Calculated properties

Compound	Space group	Case	experiment	Theory	Remark	Result
zinc gallium aluminum oxide Zn$_{3}$GaAlO$_{6}$	R3m, rhombohedral	-	-	DFT (PBEsol)	-	mean electron effective mass 0.22 electron masses
In3GaBi4	P-4m2	-	-	hybrid DFT (HSE06)	without LO-TO splitting	highest zone-center phonon frequency 181 cm⁻¹
La2Zn3Ge	Pmm2	-	-	hybrid DFT (HSE06)	-	formation energy -0.56 eV per atom
sodium zinc tin selenide Na$_{2}$ZnSnSe$_{4}$	I-42m, tetragonal	-	-	DFT (r2SCAN)	-	density 3.968 g/cm³; mean distance to the nearest neighbour 2.578 Å; lattice constant a 5.747 Å; lattice constant c 13.84 Å; mean distance from Se to its 4 nearest neighbours 2.675 Å
Cd2HfSnO6	R3	-	-	hybrid DFT (HSE06)	doubtful: two programs disagree under PBEsol	lattice constant c 14.25 Å
Nb-Cu-Zn compound NbCu$_{2}$Zn$_{3}$	P4/mmm, tetragonal	-	-	AM05	-	formation energy -0.10 eV per atom
YSbV$_{2}$O$_{8}$	I-4m2, tetragonal	-	-	r2SCAN+D3(BJ)-ATM	-	mean electron effective mass 1.54 electron masses
Gd-Zn-Al compound GdZn$_{2}$Al$_{2}$	I4/mmm, tetragonal	-	-	PBEsol+U+SOC	-	net magnetic moment 1.42 μB per atom
silver(II) sulfate	P-1, triclinic	-	-	OFR2	-	formation energy -0.91 eV per atom
ScCs$_{2}$O$_{6}$Cl	Fm-3m, cubic	-	-	DFT (LDA)	-	lowest optical phonon at the zone centre (negative if imaginary) -484.2 cm⁻¹
Mg$_{2}$Sr$_{2}$SiGe	P4mm, tetragonal	-	-	DFT (LDA)	-	volume 24.4 Å³ per atom
C15 V$_{2}$Ta	Fd-3m, cubic	+1.6% biaxial strain in the (111) plane, other dimensions held	unstrained V2Ta (C-15, Fd-3m): band gap = 0 eV (a metal, no gap)	DFT (PBEsol)	-	calculated band gap 0.00 eV
magnesium germanium nitride	R-3m, rhombohedral	-1.5% biaxial strain in the (10-10) plane	MgGeN2 (Pna21): band gap = 4.28 eV (film, optical transmittance)	hybrid DFT (HSE06)	-	calculated smallest direct gap 4.443 eV
Hf2PtTe6	P-3m1	-	-	rVV10	without LO-TO splitting	highest zone-center phonon frequency 174 cm⁻¹
sodium calcium lutetium hydride NaCaLuH$_{6}$	P-6, hexagonal	-1.5% biaxial strain in the (0001) plane, other dimensions held	-	DFT (r2SCAN)	without LO-TO splitting	highest zone-center phonon frequency 1287 cm⁻¹
AlIn$_{2}$As$_{2}$Sb	I-4m2, tetragonal	-	-	mBEEF	-	hole mass (harmonic mean over directions) 0.083 m_e
copper indium aluminum telluride Cu$_{2}$InAlTe$_{4}$	I-42m, tetragonal	-	-	DFT (r2SCAN)	-	lattice constant a 6.131 Å; lattice constant c 12.26 Å; density 5.616 g/cm³; mean distance to the nearest neighbour 2.620 Å
CdMgSTe	Pmm2	-1.5% biaxial strain in the (100) plane	-	DFT (r2SCAN)	-	static dielectric constant 8.5
A15 Nb$_{3}$Te	-	-	-	DFT (LDA)	-	density of states within about 0.4 eV of the Fermi level 0.527 states/eV per atom
AlGa$_{2}$PSb$_{2}$	I-4m2, tetragonal	-	-	hybrid DFT (HSE06)	without LO-TO splitting	highest zone-center phonon frequency 290 cm⁻¹
V-Rh compound V$_{3}$Rh	Pm-3n, cubic	-	volume = 13.54 Å³/atom (diffraction)	DFT (LDA)	-	volume 12.8 Å³ per atom
Dy-Sc compound DySc$_{4}$	I4/mmm, tetragonal	-	-	MACE-MPA-0 (machine-learned potential)	without LO-TO splitting	highest zone-center phonon frequency 197 cm⁻¹
NbRb$_{2}$CsSe$_{3}$Te	Cm, monoclinic	+3% uniaxial strain along [010], other dimensions held	-	DFT (PBEsol)	without LO-TO splitting	highest zone-center phonon frequency 316 cm⁻¹
ZrGe$_{2}$C$_{3}$	Imm2, orthorhombic	-	-	DFT (r2SCAN)	-	density 5.607 g/cm³; mean distance to the nearest neighbour 2.016 Å; lattice constant a 3.334 Å; lattice constant b 10.23 Å; lattice constant c 4.734 Å; mean distance from the Ge site to its 4 nearest neighbours 2.003 Å